{"formula": "triclinic AlCoCs4Fe4Ge6O24", "sg": "#2", "xc": "r2SCAN+U", "heat of formation [eV per atom]": -1.87}
{"formula": "orthorhombic CuInSe3Zr", "sg": "#63", "xc": "r2SCAN+rVV10", "calculated energy band gap [eV]": 0.25}
{"formula": "V3S4", "sg": "P63/m", "xc": "r²SCAN", "largest local moment [μ_B]": 1.71, "μ_0M_s [T]": 0.00, "ferromagnetic stabilization energy relative to the lowest competing magnetic order [meV per magnetic atom]": -119}
{"formula": "monoclinic CASN", "sg": "#9", "xc": "PBEsol", "hole self-trapping energy EST (polaron equations) [eV]": 0.12, "hole polaron eigenvalue above the VBM from the ab initio polaron equations [eV]": 0.58, "RMS radius of the self-trapped hole [Å]": 3.5, "maximum ionic displacement upon hole self-trapping [Å]": 0.10, "electron self-trapping energy EST (ab initio polaron equations) [eV]": 0.00, "electron polaron level depth from the polaron equations [eV]": 0.00}
{"formula": "triclinic CrNi3O12Se2", "sg": "#2", "xc": "r2SCAN+rVV10", "modulus of rigidity [GPa]": 55, "Young's modulus E [GPa]": 137}
{"formula": "monoclinic H10MgRb2Si2Zn2", "sg": "#12", "xc": "DD-RSH-CAM with spin-orbit coupling", "offset of the lowest direct gap above the band gap calculated with DD-RSH-CAM [eV]": 0.23}
{"formula": "triclinic CrN33O15Zr31", "sg": "#1", "case": "V_{N}^0, N-rich limit", "xc": "r²SCAN", "ΔEf [eV]": 0.63}
{"formula": "orthorhombic LiMg5O30Ti12", "sg": "#38", "xc": "r²SCAN", "remark": "the magnetic order is undecided", "magnetic moment [μ_B/atom]": 0.02}
{"formula": "triclinic Ga2Se3TeZn (010)", "sg": "#1", "xc": "r2SCAN+rVV10", "E_surf [J/m2]": 0.56}
{"formula": "RuNbO4", "sg": "P21/c", "xc": "r2SCANh", "volume per atom [Å3/atom]": 10.9}
{"formula": "orthorhombic silver sulfide bromide", "sg": "#63", "experimental value": "Ag3SBr (cubic anti-perovskite, Pm-3m): band gap = 0.97 eV (film, photothermal deflection spectroscopy)", "xc": "r2SCANh", "calculated energy band gap [eV]": 1.46}
{"formula": "tetragonal HfPZr2 (201)", "sg": "#86", "xc": "r²SCAN", "work function φ [eV]": 3.46}